{"formula": "Au4NI", "sg": "I-4m2, tetragonal", "xc": "r²SCAN", "density of states within about 0.2 eV of the Fermi level [states/eV per atom]": 0.136}
{"formula": "Cd2AsI", "sg": "R3m, rhombohedral", "case": "(11-20) surface plane, 9.0 Å film", "xc": "GGA-PBEsol", "surface energy [J/m2]": 0.21}
{"formula": "Mo2Nb", "sg": "Fmmm, orthorhombic", "case": "(100) surface plane, 8.0 Å film", "xc": "WC", "remark": "doubtful: it includes the strain energy of another functional's geometry", "surface energy [J/m2]": 3.50}
{"formula": "NbTaSrBa3O9", "sg": "P3m1, trigonal", "xc": "GGA-PBE", "mean electron mass [m_e]": 0.96}
{"formula": "Zn2SeTe", "sg": "R3m", "case": "(11-20) surface, 6.3 Å film", "xc": "SevenNet-l3i5 (machine-learned potential)", "surface energy [J/m2]": 0.27}
{"formula": "AlIn3Sc2N6", "sg": "P3m1, trigonal", "case": "zirconium substitutional on scandium (Zr_Sc) (site 1 of 2), 1 in 6", "xc": "GGA-PBEsol", "calculated widest gap near the Fermi level [eV]": 0.791, "calculated gap between filled and empty levels [eV]": 0.000}
{"formula": "W3Ag2", "sg": "Fmmm", "case": "(010) surface, 6.7 Å film", "xc": "AM05", "remark": "doubtful: it includes the strain energy of another functional's geometry", "surface energy [J/m2]": 2.45}
{"formula": "KFeCl3", "sg": "Pnma", "case": "(001) surface, 14.2 Å film", "xc": "GGA-PBEsol", "net moment [μB/atom]": 0.80}
{"formula": "AlGaN2", "sg": "P4/mmm, tetragonal", "case": "(110) surface plane, 12.4 Å film", "xc": "HSE06@PBE", "calculated band gap [eV]": 2.04}
{"formula": "In4PAs3", "sg": "P-4m2, tetragonal", "xc": "PBE+D3(BJ)", "calculated gap between filled and empty levels [eV]": 0.000}
{"formula": "magnesium germanium nitride", "sg": "P3m1, trigonal", "xc": "r2SCAN+D3(BJ)", "mean electron mass [m_e]": 0.17}
{"formula": "MoSeTe", "sg": "P6_3mc, hexagonal", "case": "2D form, 4 layers", "xc": "PBE+D3(BJ)", "remark": "doubtful", "work function [eV]": 3.39}
{"formula": "Zn2SSe", "sg": "Cm, monoclinic", "case": "(010) surface plane, 7.8 Å film", "xc": "GGA-PBEsol", "mean distance to the nearest neighbour [Å]": 2.306, "distance between the film's outermost nuclei [Å]": 6.372, "shortest distance between two atoms [Å]": 2.239}
{"formula": "TaNbCN", "sg": "P3m1", "case": "(11-20) surface, 6.0 Å film", "xc": "r²SCAN", "calculated band gap [eV]": 0.00}
{"formula": "MgNi2P", "sg": "Pnma", "case": "(100) surface, 16.0 Å film", "xc": "GGA-PBE", "work function [eV]": 3.52}
{"formula": "FeTiSb", "sg": "F-43m, cubic", "case": "niobium substitutional on titanium (Nb_Ti), 1 in 8", "xc": "PET-OMat-S (machine-learned potential)", "substitution energy [eV]": -0.01}
{"formula": "InAgI4", "sg": "P-3m1, trigonal", "case": "sulfur substitutional on iodine (S_I) (site 3 of 4), 1 in 24", "xc": "PBE+D3(BJ)", "density of states within about 0.4 eV of the Fermi level [states/eV per atom]": 0.730}
{"formula": "copper", "xc": "LDA", "volume [Å³/atom]": 10.9, "experiment": "volume = 11.81 Å³/atom (diffraction)"}
{"formula": "PtPd", "sg": "P4/nmm, tetragonal", "xc": "PET-OMAD-S (machine-learned potential)", "volume [Å³/atom]": 14.8}
{"formula": "MoWGe2", "sg": "P-3m1, trigonal", "case": "(10-10) surface plane, 8.2 Å film", "xc": "GGA-PBEsol", "density of states within about 0.2 eV of the Fermi level [states/eV per atom]": 0.719}
{"formula": "Zr2Hf2Se3S5", "case": "2D form", "xc": "GGA-PBE", "remark": "doubtful: it includes the strain energy of another functional's geometry", "energy of formation [eV/atom]": -1.49}
{"formula": "Sn2Ge2SeS7", "case": "sheet", "xc": "SCAN", "remark": "doubtful: it includes the strain energy of another functional's geometry", "energy of mixing from SnGeSe4 and SnGeS4 as such sheets [meV/atom]": 0.638}
{"formula": "sodium hyperoxide", "sg": "Pnnm, orthorhombic", "case": "(010) surface plane, 5.6 Å film", "xc": "GGA-PBEsol", "mean distance to the nearest neighbour [Å]": 1.672, "distance between the film's outermost nuclei [Å]": 3.767, "shortest distance between two atoms [Å]": 1.338}
{"formula": "α-PbO2-type germanium(IV) oxide", "case": "(100) surface plane, 6.5 Å film", "xc": "r²SCAN", "ionization energy [eV]": 8.82}
{"formula": "MnAu2", "sg": "I4/mmm", "case": "Ga substituting for Au, 1 in 18", "xc": "GGA-PBE", "lattice constant a [Å]": 3.414, "lattice constant c [Å]": 8.696, "mean distance from the doped site to its 10 nearest neighbours [Å]": 2.823, "change in volume per atom [%]": 0.218}
{"formula": "Co3Rh3MoTi", "sg": "P4mm, tetragonal", "case": "ruthenium substitutional on cobalt (Ru_Co) (next to 4 Co, 4 Mo and 4 Rh), 1 in 12", "xc": "r²SCAN", "density of states within about 0.4 eV of the Fermi level [states/eV per atom]": 0.784}
{"formula": "Ga2Li3", "sg": "R-3m, rhombohedral", "case": "(0001) surface plane, 9.2 Å film", "xc": "GGA-PBE", "density of states within about 0.2 eV of the Fermi level [states/eV per atom]": 0.467}
{"formula": "Cd3SeS2", "sg": "Imm2", "case": "Te substituting for S, 1 in 10", "xc": "PBE0@PBE", "calculated widest gap near the Fermi level [eV]": 2.470, "calculated gap between filled and empty levels [eV]": 2.470}
{"formula": "YSc2AlN4", "sg": "R3m", "case": "(11-20) surface, 6.3 Å film", "xc": "LDA", "mean distance to the nearest neighbour [Å]": 1.996, "distance between the film's outermost nuclei [Å]": 5.208, "shortest distance between two atoms [Å]": 1.839}
{"formula": "CuSnO2", "sg": "P4mm, tetragonal", "xc": "PBE+D3(BJ)", "lattice constant a [Å]": 3.859, "density [g/cm³]": 5.885, "mean distance to the nearest neighbour [Å]": 2.035}
{"formula": "W2S3Se", "sg": "Cm, monoclinic", "xc": "PET-OMat-S+D3(BJ) (machine-learned potential)", "energy of formation [eV/atom]": -0.85}
{"formula": "GaAlP2", "sg": "R3m", "case": "neutral Ga-on-P antisite (next to 1 Al and 3 Ga), 28-atom cell, from the pure elements", "xc": "PET-OMat-S (machine-learned potential)", "defect formation energy [eV]": 2.76}